Calculated properties

Crystal  Space group  System  Theory  V/N [Å³ per atom]  experiment
Mg4Ag2Ga5  P2/m  -  DFT (r2SCAN)  18  -
CoMoP$_{2}$  P6$_{3}$/mmc  -  DFT (PBEsol)  13  -
K$_{2}$Se$_{2}$Sn  P2$_{1}$/c  -  r2SCAN+rVV10  34  -
AlO$_{3}$V  R3c  -  hybrid DFT (HSE06)  9  -
Cu$_{2}$SSe$_{3}$SiZn  Cm  -  DFT (r2SCAN)  20  -
hibonite (Al$_{12}$CaO$_{19}$)  -  -  DFT (r2SCAN)  9  -
Pd3HgPbSe2  R-3m  -  DFT (r2SCAN)  21  -
C$_{2}$O$_{6}$Sn  Pa$\bar{3}$  -  r2SCAN+rVV10  12  -
MgMoO$_{6}$Te  P2$_{1}$2$_{1}$2  -  r2SCAN+rVV10  13  volume = 13.12 Å³/atom (296 K, diffraction)
C$_{2}$CdF$_{6}$O$_{6}$Se$_{2}$  R$\bar{3}$  -  HSE06+D3  16  -
Zr7Pd16Ga8Sb  Fm-3m  -  DFT (PBEsol)  16  -
LaNiO$_{6}$RuSr  Pc  -  DFT (r2SCAN)  12  -
CuS$_{3}$Sb  R$\bar{3}$  -  hybrid DFT (HSE06)  23  -
GaGeKS$_{4}$  P2$_{1}$  -  r2SCAN+rVV10  26  -
Ca4RhZn3  Pmm2  -  DFT (r2SCAN)  25  -
Cd2Ir2O7  Fd-3m  -  DFT (r2SCAN)  12  -
GaRe$_{2}$Ti$_{3}$  P4/mmm  -  DFT (r2SCAN)  15  -
MgMoO$_{4}$  P$\bar{1}$  -  DFT (r2SCAN)  11  MgMoO4 (C2/m): volume = 13.23 Å³/atom (293 K, diffraction)
P$_{2}$RuV  P2$_{1}$/m  -  DFT (r2SCAN)  14  -
PbRu  P2$_{1}$3  -  DFT (r2SCAN)  19  -
KMgSb  P4/nmm  -  DFT (PBEsol)  31  volume = 31.65 Å³/atom (diffraction)
Cd$_{4}$S$_{6}$Si  Cc  -  hybrid DFT (HSE06)  24  volume = 22.78 Å³/atom (diffraction)
AgZnPO4  P21/c  -  DFT (r2SCAN)  14  volume = 14.08 Å³/atom (296 K, diffraction)
AlCd$_{2}$SbSe$_{2}$  P3m1  -  r2SCAN+rVV10  29  -
GePdTm$_{2}$  P2$_{1}$/m  -  DFT (r2SCAN)  22  -
MoO$_{5}$Y$_{2}$  Pnma  -  r2SCAN+U  11  -
Mn24BrF47  P1  -  r2SCAN+U  13  -
Ga$_{2}$Ho$_{6}$Tl  Immm  -  DFT (r2SCAN)  27  -
β′-CuZn  -  -  r2SCAN+rVV10  12  volume = 12.77 Å³/atom (diffraction)
O$_{32}$RuTi$_{7}$V$_{16}$  I$\bar{4}$2m  -  r2SCAN+U  11  -
Ag$_{2}$MgSe$_{4}$Sn  I$\bar{4}$2m  -  r2SCAN+rVV10  27  -
Nb$_{54}$O  P$\bar{4}$m2  spin-paired calculation  DFT (r2SCAN)  18  -